Computed values

Formula	Symmetry	System	lab value	Theory	Remark	Result
zinc blende boron phosphide	F-43m	-	bulk modulus = 173 GPa	HSEsol	-	bulk elastic modulus 179 GPa
copper iron selenide	P-42m	-	-	revPBE+D3	D3 may have made this false; in its own antiferromagnetic order	magnetization M 0.0 μB per atom
CdI2-type hafnium ditelluride	-	-	-	LDA	-	longitudinal sound speed 2.81 km s⁻¹; S-wave velocity VS 1.72 km s⁻¹; Debye temperature θD 184 K
CsYCdSe3	Cmcm	-	a = 4.239, b = 15.819, c = 11.064 Å (153 K, diffraction, on the paper's own axes)	r²SCANh	-	lattice parameter a 4.276 Å; lattice constant b 16.111 Å; c-axis length 11.165 Å
zinc selenide	-	-	zone-centre TO phonon = 215 cm⁻¹ (infrared absorption maximum)	vdW-DF-cx	-	long-wavelength transverse optical (TO) phonon frequency 206 cm^-1
BiTl2P2S7	C2/c	on the r2SCAN+rVV10 structure	-	HISS	-	theoretical minimum direct band gap 3.16 eV
KYbSiS4	P21	on the r2SCAN structure	-	HISS	-	theoretical minimum direct band gap 2.66 eV
pyrochlore Y2Ti2O7	Fd-3m	-	C11 = 329.5 GPa (single crystal, resonant ultrasound spectroscopy)	SCAN	-	shear modulus (isotropic average) 112 GPa; polycrystalline Young's modulus E 284 GPa; Poisson coefficient ν in the isotropic approximation 0.268; C11 363 GPa; C12 124 GPa; C13 124 GPa
L12 Pd3Sn	Pm-3m	-	a = 3.978 Å (296 K, powder XRD)	r²SCAN+D3	-	lattice parameter a 3.978 Å
fluorite cadmium fluoride	-	-	a = 5.41 Å (CaF2 type)	PBEsol	-	lattice parameter a 5.382 Å
α-cesium chloride	-	-	zone-centre TO phonon = 100 cm⁻¹ (CsCl type, infrared absorption)	BEEF-vdW	-	long-wavelength transverse optical (TO) phonon frequency 69.5 cm^-1
monoclinic MnCuO2	-	-	bulk modulus = 116 GPa (monoclinic distorted delafossite, powder, synchrotron XRD in diamond anvil cell)	r²SCAN+rVV10, Reuss's bound, as under hydrostatic pressure	-	bulk elastic modulus 119 GPa